First-principles data

r2SCAN+rVV10 run on TlInSe in P31m, No. 157 finished: formation energy = -0.4 eV/atom
r2SCAN+U+rVV10 run on Rb₂NaMoCl₆ in Fm-3m, No. 225, (221) surface plane finished: surface energy = 0.4 J/m2
a hybrid's calculation of manganese's light (HSE06 ΔSCF on r2SCAN+U's structure, scaled to measurement) run on CaY₂S₄ in Pnma, No. 62 finished: energy of Mn²⁺'s emission = 2.181 eV
r²SCAN run on LaCuOS in P4/nmm finished: formation energy = -2.3 eV/atom